hexagonal Zr3O in P6322 by r2SCAN → theoretical bandgap 0.00 eV
orthorhombic NiPdGe2 in Pmn21, uniaxial strain ε = +0.5% along [001] by PBE → distance from nickel to the furthest atom in its first coordination sphere 2.944 angstrom, ⟨ε⊥⟩ -0.174 %
tetragonal Si2GeSn in P-4m2 by LDA (remark: doubtful: the gap is so narrow that the bands may be crossed or inverted) → theoretical bandgap 0.14 eV
orthorhombic WCdZn2O6 in Imm2 by LAK (remark: doubtful: it includes the strain energy of another functional's geometry) → ΔHf -1.72 eV per atom
cubic CdRbBr3 in Pm-3m by SevenNet-0 (machine-learned potential) → Hill-averaged shear modulus GH 10.10 GPa, isotropic Young's modulus in the Voigt–Reuss–Hill (VRH) scheme 26.83 GPa, elastic constant C11 45.34 GPa, elastic constant C12 16.45 GPa, elastic constant C44 7.92 GPa, Poisson's ratio (Hill) 0.329
monoclinic SnGeO4 in P2/c by PBE → average volume per atom 10.9 Å³/atom
FeTa2O6 in P42/mnm by PBE+U → unit cell dimension a 4.823 angstrom, c-axis length 9.277 angstrom; vs measured: a = 4.72, c = 9.2 Å (tetragonal, FeTa2O6 type)
orthorhombic TiHf4C5 in Immm, biaxial ε∥ = -0.8%, (100) plane by PBEsol → DOS within ~0.2 eV of EF 0.140 states/eV per atom, strain energy per atom 2.995 meV atom⁻¹, mean in-plane normal stress in the tension-positive convention -4.729 GPa
rhombohedral TaLiO3 in R-3c, uniaxial strain ε = -0.75% along [1-100] by PBEsol → unit cell dimension a 5.156 angstrom, c-axis length 13.70 angstrom, density 7.421 g cm⁻³, ⟨dNN⟩ 1.961 angstrom, minimum first-shell distance around O 1.955 angstrom, distance from oxygen to the furthest atom in its first coordination sphere 1.982 angstrom; vs measured: unstrained TaLiO3 (R3c): density = 7450 kg/m³ (single crystal, trigonal 3m); unstrained TaLiO3 (trigonal, R-3c): a = 5.22, c = 13.763 Å
rhombohedral Mg4Cd3S4Se3 in R3m by SevenNet-l3i5+D3(BJ) (machine-learned potential) → bulk modulus 53 GPa
orthorhombic NiAsTe in Immm by LAK (remark: doubtful: it includes the strain energy of another functional's geometry) → ΔHf 0.25 eV per atom
NaLiAu2 in P4/mmm, at 2 GPa by PBE → theoretical bandgap 0.00 eV
tetragonal MgPbS2 in I4/mcm by r2SCAN → theoretical direct band gap 0.341 eV
tetragonal MoWS6 in P4/mmm by PET-OMAD-S (machine-learned potential) → bulk modulus 95 GPa
hexagonal SiS2 in P63/mmc by optB88-vdW → average volume per atom 18.4 Å³/atom; vs measured: SiS2 (I-42d): volume = 21.34 Å³/atom (diffraction)
Sb2O3 in P42/mcm by PBE (remark: doubtful) → DOS within ~0.2 eV of EF 0.092 states/eV per atom
hexagonal Ni4LuB in P6/mmm by PBE → highest spin magnetic moment among all atomic sites 0.000 μB
rhombohedral GaIn2ScO6 in R3 by MACE-MPA-0+D3(BJ) (machine-learned potential) → ΔHf -2.33 eV per atom
HfSSe in P3m1 by PBE+D3(BJ) → bulk modulus 38 GPa
B2 AgSc by PBE → average volume per atom 20.3 Å³/atom; vs measured: volume = 19.86 Å³/atom (diffraction)
spinel CdY2S4 in Fd-3m, +3% (001) biaxial strain, out-of-plane dimension fixed by GLLB-SC → theoretical bandgap 2.53 eV
monoclinic Pb2O3 in P21/c, uniaxial ε_[100] = +3.6%, ε⊥ = 0 by PBE → harmonic average of the effective mass of holes over crystal directions 2.436 m₀, strain energy per atom 8.599 meV atom⁻¹, tension-positive uniaxial stress 4.413 GPa
monoclinic NbZr2Hf4N7 in C2/m by PBE → unit cell dimension a 14.02 angstrom, length of lattice vector b 3.208 angstrom, c-axis length 7.843 angstrom, density 11.03 g cm⁻³, ⟨dNN⟩ 2.233 angstrom, lattice angle β of the conventional cell 111.8 °
monoclinic AlGa5N4P2 in Cm, biaxial ε∥ = -2%, (001) plane by MS2 → average volume per atom 13.3 Å³/atom